Computed values

crystal	symmetry	system	functional	remark	result	measured
Zr2PtAu3	P4mm	Hf substituting for Zr (next to 6 Au and 4 Pt), 1 in 8	DFT-HSE06	doubtful: it includes the strain energy of another functional's geometry	substitution energy 0.00 eV	-
orthorhombic LaY3As4	Cmmm, No. 65	Y_La⁰, 32-atom simulation cell	DFT-r2SCAN	-	mean outward shift of the defect site's first shell of neighbours -0.067 Å; largest shift of a host atom 0.070 Å	-
monoclinic Au5Ag2Cu	C2/m, No. 12	Ag_Au⁰ (next to 8 Au and 4 Cu), 32-atom simulation cell	DFT-PBEsol	-	density of states within about 0.4 eV of the Fermi level 0.292 states/eV per atom	-
rhombohedral TiAlN2	R-3m, No. 166	(11-20) surface plane, slab thickness = 4.3 Å	DFT-PBEsol	-	surface energy 3.23 J/m²	-
rhombohedral CrNbCN	R3m, No. 160	(11-20) surface plane, slab thickness = 7.6 Å	PBEsol+DMFT	-	largest lasting moment of a d shell in the paramagnet 1.906 μB; largest instantaneous moment of a d shell 2.490 μB	-
tetragonal Pt3Ag5	P4/mmm, No. 123	V_Pt⁰ (next to 4 Ag and 8 Pt), supercell size: 32 atoms, chemical potential limit: Pt-rich	DFT-PBEsol	doubtful	formation energy 1.05 eV	-
monoclinic LaScO3	P2_1/m, No. 11	(001) surface plane, slab thickness = 12.8 Å	DFT-HSE06	-	calculated band gap 4.82 eV	bulk LaScO3 (Pnma): band gap = 6.0 eV (onset of optical conductivity)
tetragonal Y2Pd3AgAl4	P-4m2, No. 115	V_Pd⁰ (4-fold site), vs. pure elements, 30 atoms/cell	DFT-r2SCAN	-	formation energy 2.38 eV	-
tetragonal YTi2Al4	I4/mmm, No. 139	-	PET-OMat-S (machine-learned potential)	-	volume 18.4 Å³ per atom	-
V6MoRu	P4/mmm	Ti substituting for V (site 1 of 3), 1 in 24	DFT-r2SCAN	-	lattice constant a 4.242 Å; lattice constant c 6.017 Å; mean distance from the doped site to its 8 nearest neighbours 2.630 Å; change in volume per atom 0.689 %	-
rhombohedral Sc3CrS6	R-3, No. 148	Br_S, doped with 4.17% bromine	DFT-HSE06	doubtful	calculated widest gap near the Fermi level 0.927 eV	-
Fe7Si	I4/mmm	(100) surface, 5.9 Å film	DFT-PBEsol	-	magnetic moment 1.99 μB per atom	-
rhombohedral Li2BaMg2Si2	R-3m, No. 166	-	DFT (LDA)	doubtful: it includes the strain energy of another functional's geometry	formation energy -0.36 eV per atom	-
tetragonal Co2Pt	I4_1/amd, No. 141	(001) surface plane, slab thickness = 5.5 Å	PBEsol+SOC	-	work function 5.18 eV	-
orthorhombic Fe6CrMo2Mn3	Immm, No. 71	-	DFT-PBEsol	-	magnetic moment 1.23 μB per atom	-
Pt2Ge	I4/mmm	Bi substituting for Ge, 1 in 8	DFT (LDA)	-	density of states within about 0.4 eV of the Fermi level 0.288 states/eV per atom	-